Calculated properties

r²SCAN gives cubic Ba2YUO6 in Fm-3m, no. 225 a theoretical minimum direct band gap of 1.99 eV.
HSE predicts that orthorhombic LiInSn2 in P2_12_12_1, no. 19 has a theoretical minimum direct band gap of 0.95 eV.
HSE gives Ba3Dy2O6 in R-3c (remark: 4f levels left out) a theoretical minimum direct band gap of 4.95 eV.
r2SCANh gives trigonal LiCuMgS2 in P3m1, no. 156 a theoretical minimum direct band gap of 2.74 eV, a density ρ of 3.40 g/cm³ and an E_compound − E_competing phases of 26 meV/atom.
HSE predicts that AlO(OH) in Fdd2 has a theoretical minimum direct band gap of 7.93 eV, a density ρ of 3.59 g/cm³ and an E_compound − E_competing phases of 51 meV/atom. As measured, AlO(OH) (phase not stated) has a density of 3.01 g/cm³.
HSE predicts that hexagonal Sr2CdF6 in P-62m, no. 189 has a theoretical minimum direct band gap of 7.44 eV.
r2SCAN+D3 predicts that BiHgS2Cl in Pnma has a theoretical minimum direct band gap of 1.49 eV.
HSE gives elpasolite Na2LiAlH6 a theoretical minimum direct band gap of 3.90 eV.
HSE predicts that CaFe2O4-type BaLa2O4 has a theoretical minimum direct band gap of 4.59 eV.
HSE gives Ba2BiSbO6 in R-3 a theoretical minimum direct band gap of 4.03 eV and a density ρ of 7.46 g/cm³.
r²SCAN predicts that orthorhombic PbPt2O6 in Pnnm, no. 58 (spin-unpolarized) has a theoretical minimum direct band gap of 0.86 eV.
HSE gives orthorhombic RbSb in P2_12_12_1, no. 19 a theoretical minimum direct band gap of 1.09 eV. When it is measured, the band gap is 0.88 eV.
r2SCAN+rVV10 predicts that triclinic Rb3(OH)3·2H2O in P1, no. 1 has a theoretical minimum direct band gap of 4.45 eV.
HSE gives cubic Fe2VAl in Fm-3m, no. 225 a theoretical minimum direct band gap of 1.37 eV.
HSE gives YMgAsSe in R3m a theoretical minimum direct band gap of 2.52 eV and a density ρ of 4.80 g/cm³.
HSE predicts that tetragonal KCoO2 in P4/nmm, no. 129 has a theoretical minimum direct band gap of 3.24 eV and a density ρ of 3.75 g/cm³. Measurements on KCoO2 (P4/nmm) find a density of 3.65 g/cm³ (tetragonal, powder, directly measured, not X-ray density).
HSE gives FeAsO4 in I41md a theoretical minimum direct band gap of 2.50 eV.
HSE predicts that trigonal RbCoGe2O6 in P-31m, no. 162 has a theoretical minimum direct band gap of 4.83 eV.
HSE predicts that TlOH in P21 has a theoretical minimum direct band gap of 3.09 eV.
HSE predicts that monoclinic Pt2ThO6 in P2_1/m, no. 11 has a theoretical minimum direct band gap of 2.94 eV.
HSE predicts that ScGaTe3 in P3m1 has a theoretical minimum direct band gap of 0.76 eV.
r2SCANh gives cubic Li5Cu3Se4 in P-43m, no. 215 a theoretical minimum direct band gap of 2.18 eV, a density ρ of 4.50 g/cm³ and an E_compound − E_competing phases of 15 meV/atom.
HSE predicts that C-type samarium oxide (remark: 4f levels left out) has a theoretical minimum direct band gap of 5.32 eV. Measurements on it find a band gap of 4.81 eV (cubic bixbyite, powder, diffuse reflectance).
r2SCAN+rVV10 gives orthorhombic sodium perchlorate in Cmcm, no. 63 a theoretical minimum direct band gap of 7.03 eV.